Calculated properties

| Formula | Symmetry | Theory | Result | experimental value |
|---|---|---|---|---|
| rhombohedral Mg₄Pd₂PtAg | R3̄m, No. 166 | r²SCAN | nearest neighbours (Mg–Pt) 2.69 Å; nearest neighbours (Mg–Pd) 2.72 Å; nearest neighbours (Mg–Ag) 2.78 Å | - |
| tetragonal CrPd₆Te | P4/mmm, No. 123 | r²SCAN | nearest neighbours (Cr–Pd) 2.75 Å; nearest neighbours (Pd–Pd) 2.75 Å; nearest neighbours (Pd–Te) 2.81 Å | - |
| monoclinic Na₂TlIrCl₈ | P2/m, No. 10 | r²SCAN+rVV10 | mean Bader basin volume (Na) 8.9 Å³; mean Bader basin volume (Tl) 19.6 Å³; mean Bader basin volume (Ir) 14.7 Å³; mean Bader basin volume (Cl) 29.6 Å³ | - |
| orthorhombic La₅Ge₂Bi₂ | Cmce, No. 64 | r²SCAN+rVV10 | elastic constant (C11) 112 GPa; elastic constant (C12) 23.8 GPa; elastic constant (C13) 25.5 GPa; elastic constant (C22) 87.1 GPa; elastic constant (C23) 26.7 GPa; elastic constant (C33) 89.1 GPa | - |
| orthorhombic HfRh₆Zn₅ | Cmmm, No. 65 | r²SCAN | nearest neighbours (Rh–Zn) 2.58 Å; nearest neighbours (Hf–Rh) 2.66 Å | - |
| monoclinic BaCa₂VF₈ | P2/m, No. 10 | r²SCAN+U | nearest neighbours (V–F) 2.13 Å; nearest neighbours (Ca–F) 2.28 Å; nearest neighbours (Ba–F) 2.54 Å | - |
| ZrPdSn | Pnma | r²SCAN | field gradient Vzz (Zr) -3.17 ×10²¹ V/m²; field gradient's asymmetry (Zr) 0.46; quadrupole coupling size (Zr) 13.5 MHz; highest NQR line (Zr) 3.89 MHz; field gradient Vzz (Pd) -1.74 ×10²¹ V/m²; field gradient's asymmetry (Pd) 0.53 | - |
| monoclinic C₂H₁₀ClN₂O₂P | P2₁, No. 4 | r²SCAN+rVV10 shifted to the HSE06 gap | refractive index at long wavelengths 1.66; electronic permittivity 2.74; refractive index at 589 nm 1.67; birefringence at long wavelengths 0.017; birefringence at 589 nm 0.018; Abbe number 59 | - |
| tetragonal FeRuRh₆ | P4/mmm, No. 123 | r²SCAN | nearest neighbours (Fe–Rh) 2.67 Å; nearest neighbours (Rh–Rh) 2.67 Å; nearest neighbours (Ru–Rh) 2.67 Å | - |
| orthorhombic Ru₂Ir | Pnma, No. 62 | r²SCAN | interband ε2 (0.5 eV) 63; interband ε2 (0.75 eV) 49; interband ε2 (1 eV) 40; interband ε2 (1.25 eV) 35; interband ε2 (1.5 eV) 40; interband ε2 (2 eV) 46 | - |
| tetragonal NaNpW₂O₈ | I4̄, No. 82 | r²SCAN+U | electrons per atom (filled shells, Np 6d) 1.1; band centre from the valence band top (filled shells, Np 6d) -5.82 eV; electrons per atom (filled shells, Np 5f) 4.1; band centre from the valence band top (filled shells, Np 5f) -0.22 eV; electrons per atom (filled shells, W 5d) 3.1; band centre from the valence band top (filled shells, W 5d) -6.40 eV | - |
| monoclinic Cs₂Cr(SO₄)₂·6H₂O | P2₁/c, No. 14 | r²SCAN+U | volume 12 Å³/atom | volume 11.99 Å³/atom (293 K, diffraction) |